Simulation summary

[HSE06] AlTiTaO6 (P42nm), (100) surface, 9.2 Å film: E_vac − E_VBM = 8.97 eV
[r²SCAN] F1 Se1 Zn1 (#5): computed band gap = 1.78 eV
[HSE12] Co1 P1 Se1(001) surface (#61), t_film = 5.5 Å (remark: doubtful: it includes the strain energy of another functional's geometry): surface energy σ = 0.82 J/m^2
[rigid-ion Morse (force field)] α-quartz GeO2 (#154): average volume per atom = 16.6 Å^3/atom [measured: volume = 13.54 Å³/atom (298 K, diffraction)]
[HSE06] YNiO3 (Pnma), (001) surface, 10.3 Å film (remark: doubtful: it includes the strain energy of another functional's geometry): surface energy σ = 1.24 J/m^2
[HSE06] As1 Hf1 Mo1(10-10) surface (#189), t_film = 18.3 Å (remark: doubtful: it includes the strain energy of another functional's geometry): surface energy σ = 2.21 J/m^2
[HSE06] Au1 Hf4 N2 Sn1(11-20) surface (#187), t_film = 8.1 Å: work function = 3.61 eV
[r²SCAN] Au2 Ca1 Ge1 S2 Se2 (#5): average volume per atom = 25.6 Å^3/atom
[rVV10] Cs2BaCd2O4 (C2/m), (010) surface, 5.9 Å film: E_vac − E_CBM = 2.23 eV
[PBEsol] B2 C2 Hf1 Sr1 (#164), O_C center, 1 out of 8: mean density of states in a window of roughly ±0.4 eV centred on EF = 0.220 states/eV per atom
[HSE06+D3(BJ)] VSnS4 (C2/m), sheet, 2 layers (remark: doubtful): E_vac − E_CBM = 6.22 eV
[r²SCAN+SOC] Mo2 Nb2 W3 (#166), W_Mo× center, 28-atom supercell, elemental reference states: defect formation enthalpy ΔHf = 0.12 eV
[BEEF-vdW] Ir1 Ti4 Zr1(100) surface (#12), t_film = 12.1 Å: mean density of states in a window of roughly ±0.2 eV centred on EF = 1.302 states/eV per atom
[HSE06] Cd1 Se2 Zn1 (#5): computed widest DOS gap near the Fermi level EF = 1.841 eV, computed energy of the lowest unoccupied state relative to the highest occupied state = 1.841 eV [measured: Cd1 Se2 Zn1 (alloy, F-43m): band gap = 2.1 eV (experimental value quoted from Adachi's 2009 compilation)]
[LDA] Pt2 Te3 (#166), Sb_Pt center (next to 3 Pt and 3 Te), 1 out of 16: mean density of states in a window of roughly ±0.4 eV centred on EF = 0.402 states/eV per atom
[PBEsol] Co1 Mg1 Pd6 (#123): a-axis lattice constant = 3.843 angstrom, unit-cell parameter c = 7.748 angstrom
[HSEsol] Cu1 Sc1 Sr1 Te3 (#11): computed Eg (direct) = 0.910 eV, hole eff. mass (directional harmonic avg.) = 0.386 m0
[HSE06] F1 O1 Sc1 (#62): computed widest DOS gap near the Fermi level EF = 6.941 eV, computed energy of the lowest unoccupied state relative to the highest occupied state = 6.941 eV
[r²SCAN] Ag3 Ca1 Sr2(11-20) surface (#164), t_film = 8.0 Å: surface energy σ = 0.57 J/m^2
[PBEsol] Ag6 Bi1 P1 Se8 (#216): mean density of states in a window of roughly ±0.4 eV centred on EF = 0.480 states/eV per atom, mixing energy relative to Ag3BiSe4 and Ag3PSe4 in the P-43m structure = 28.25 meV per atom
[HSE06] Cu4Si2SeS5 (Cm): average volume per atom = 18.3 Å^3/atom
[PBEsol] Mo1 Nb1 W4(11-20) surface (#156), t_film = 6.7 Å: work function = 4.82 eV
[HSE06] Be1 Ge1 N2, (110)-oriented slab, ca. 7 Å thick, in the ordered crystal's own setting: E_vac − E_VBM = 6.65 eV
[PBEsol] Mn2PtNi9 (P-3m1), (0001) surface, 18.4 Å film: mean density of states in a window of roughly ±0.2 eV centred on EF = 1.234 states/eV per atom, maximum site-projected spin moment = 3.684 μ_B
[HSE06] Cd2 Hg2 Te5 Zn1 (#119): computed band gap = 0.81 eV
[TASK] Br3 Ca1 Tl1 (#11), nanosheet, 1L: E_vac − E_VBM = 6.87 eV
[AM05] Al3 In4 Sb7 (#8), Bi_Sb center (site 5 of 7), 1 out of 21 (remark: doubtful: it includes the strain energy of another functional's geometry): substitutional energy = 0.36 eV
[r²SCAN] F6 Mg1 Zn2(10-10) surface (#162), t_film = 8.8 Å: computed band gap = 5.12 eV
[PBEsol+DMFT] Fe2Ga2S5 (P63/mmc), sheet, 1 layer (remark: not the ground state): largest persistent d-electron local moment in the paramagnet = 3.289 μ_B, largest instantaneous d-shell magnetic moment = 3.372 μ_B
[LDA] Hf2 Se8 Ta1 Ti1 (#10), Bi_Hf center (site 1 of 2), 1 out of 4 (remark: doubtful: it includes the strain energy of another functional's geometry): substitutional energy = 4.47 eV
[PBEsol] Cd2 Hg2 S2 Se1 Te1 (#8): average volume per atom = 28.2 Å^3/atom
[rVV10] Hf3 S2 Se8 Ti2 (#12), nanosheet, N = 2 layers: cleavage energy Ecl = 0.42 J/m^2